We ran MS-PBEl on KNaZrCl₆ (space group #82) (remark: doubtful: it relaxed to a cell whose proportions differ from the given one's by over 8%) and found that its computed band gap is 4.0 eV.
When La₂ZrScGe₂ (space group #71) (pressurized to 8 GPa) is calculated with DFT (PBEsol), the electronic DOS in a window of about ±0.2 eV centered on the Fermi energy is 1.166 states/eV per atom.
We ran r2SCAN meta-GGA on RbNaZnF₆ (space group #149) (remark: doubtful: a missing or small moment may come from starting with too little spin, or none) and found that its heat of formation is -2.1 eV atom⁻¹.
We ran GW (G0W0@HSE06) on GaAl3N2P2 (space group Pm) (+4.5% uniaxial strain along [001], other dimensions held) and found that its computed lowest direct band-gap energy E_dir is 1.954 eV.
When monoclinic ZrO₂ (pressurized to 15 GPa) is calculated with r2SCAN meta-GGA (remark: without LO-TO splitting), the highest-frequency Γ mode without LO–TO splitting is 762 cm^-1. Experimentally, ZrO2 (monoclinic, P21/c) at ambient pressure has a highest zone-centre phonon of 753 cm⁻¹ (powder, Raman spectroscopy).
We ran DFT (PBEsol) on TiSi2C3 (space group P3m1) (remark: without LO-TO splitting) and found that its highest-frequency Γ mode without LO–TO splitting is 872 cm^-1.
When Ta₂Nb₂NiPd (space group #99) is calculated with optPBE-vdW, the V/N is 17 A^3/atom.
We ran r²SCAN+D3(BJ) on SO3 (space group P21/c) and found that its lowest optical phonon frequency at Γ (imaginary shown as negative) is 48.00 cm^-1.
We ran r2SCAN meta-GGA on Mg₃Zn₂O₅ (space group #12) and found that its me* is 0.31 m_0.
When InGaSe₂ (space group #156) is calculated with DD-PBE0, the computed lowest direct band-gap energy E_dir is 1.359 eV.
When PdP₂ (space group #15) (-0.8% uniaxial deformation along [001]) is calculated with HSE06 hybrid DFT, the longest center-to-vertex distance in the P coordination polyhedron is 2.336 Å and the strain averaged over the two transverse directions is 0.220 %.
When TlAlPAs (space group R3m) is calculated with DFT-LDA, the VRH shear modulus G is 33.61 GPa, the E_Hill is 86.59 GPa, the elastic constant C11 is 121.4 GPa, the elastic constant C12 is 46.57 GPa and the elastic constant C13 is 37.55 GPa.
When In₂Al₄P₃As₃ (space group #156) is calculated with GFN1-xTB (tight binding), the lowest optical phonon frequency at Γ (imaginary shown as negative) is 18.70 cm^-1.
We ran MS0 on ZrNbSn (space group #139) ((110) biaxial strain, ε = +1%) and found that its electronic DOS in a window of about ±0.2 eV centered on the Fermi energy is 0.543 states/eV per atom, its strain energy is 3.849 meV atom⁻¹ and its half-trace of the in-plane stress tensor (compression negative) is 3.147 GPa.
We ran DFT-LDA on Ag2HgSiSe3Te (space group Cm) and found that its electronic DOS in a window of about ±0.2 eV centered on the Fermi energy is 0.059 states/eV per atom.
When PbGe₇ (space group #115) is calculated with GFN1-xTB (tight binding) (remark: without LO-TO splitting), the highest-frequency Γ mode without LO–TO splitting is 215 cm^-1.
We ran HSE06 hybrid DFT on RbF2 (space group I4/mmm) (+3% uniaxial strain along [100], other dimensions held) (remark: without LO-TO splitting) and found that its highest-frequency Γ mode without LO–TO splitting is 430 cm^-1.
We ran HSE06 hybrid DFT on SrNiZnAl₂ (space group #107) and found that its computed band gap is 0.0 eV.
When Ag₃SbS₂Se₂ (space group #5) is calculated with PET-OMAD-S (machine-learned potential), the VRH shear modulus G is 12.19 GPa, the E_Hill is 33.84 GPa, the Voigt-Reuss-Hill Poisson ratio ν_VRH is 0.388, the longitudinal sound speed in the polycrystalline material is 3.463 km/s, the polycrystalline shear wave velocity is 1.480 km/s and the Debye temperature (elastic) is 170.5 K.
We ran r²SCAN+SOC on Sc4InGeC2 (space group P-6m2) and found that its electronic DOS in a window of about ±0.2 eV centered on the Fermi energy is 0.330 states/eV per atom.
We ran PET-MAD-S 1.6 (machine-learned potential) on CaZrHf2O7 (space group C2) (-1% biaxial strain in the (001) plane) (remark: without LO-TO splitting) and found that its highest-frequency Γ mode without LO–TO splitting is 856 cm^-1.
When La2AsTe (space group R-3m) is calculated with SG4, the heat of formation is -1.6 eV atom⁻¹.
We ran G0W0+BSE on CaTeO4 (space group P2/c) and found that its EB of the lowest-lying direct exciton is 1.012 eV and its index of refraction n at a wavelength of 589 nm accounting for electron-hole attraction is 1.861.
When AuSn (space group #11) is calculated with r2SCAN meta-GGA, the V/N is 22 A^3/atom. As measured, AuSn (P63/mmc) has a volume of 22.35 Å³/atom (diffraction).
We ran DFT (PBEsol) on ZrTiC (space group #12) and found that its electronic DOS in a window of about ±0.2 eV centered on the Fermi energy is 0.607 states/eV per atom, its directionally averaged bare plasma frequency is 3.318 eV and its ρ0λ averaged over transport directions is 15.28 10⁻¹⁶ Ω m².
When InAlP₂ (space group #115) is calculated with r2SCAN meta-GGA, the unit-cell edge length a is 4.018 Å, the lattice parameter c is 11.40 Å, the density is 3.677 g/cm3, the average nearest-neighbor distance is 2.443 Å, the d_min(In–first shell) is 2.528 Å and the longest center-to-vertex distance in the In coordination polyhedron is 2.538 Å.
We ran r2SCAN meta-GGA on rock-salt AlN and found that its directionally averaged lattice thermal conductivity κL at room temperature is 80.19 W/m·K and its lattice thermal conductivity (κxx + κyy + κzz)/3 at room temperature with one isotope per element is 80.25 W/m·K. When AlN (2H, P63mc) is measured, the thermal conductivity is 2.85 W/(cm K).
When Pd₉AlIn₂ (space group #71) ((001) biaxial strain, ε = +1.6%) is calculated with DFT (PBEsol) (remark: without LO-TO splitting), the highest-frequency Γ mode without LO–TO splitting is 247 cm^-1.
When alpha-Sn (space group #227) (pressurized to 0.5 GPa) is calculated with SCAN, the electronic DOS in a window of about ±0.2 eV centered on the Fermi energy is 0.075 states/eV per atom.
When Ba₂ZnSeO₆ (space group #225) is calculated with sX-LDA, the computed band gap is 2.2 eV.
When Sn₃Si₇ (space group #160) is calculated with r2SCAN meta-GGA (remark: without LO-TO splitting), the highest-frequency Γ mode without LO–TO splitting is 482 cm^-1.
We ran HSE06 hybrid DFT on MoAs₂ (space group #194) (with the lattice vectors of CrAs₂) (remark: without LO-TO splitting) and found that its highest-frequency Γ mode without LO–TO splitting is 461 cm^-1.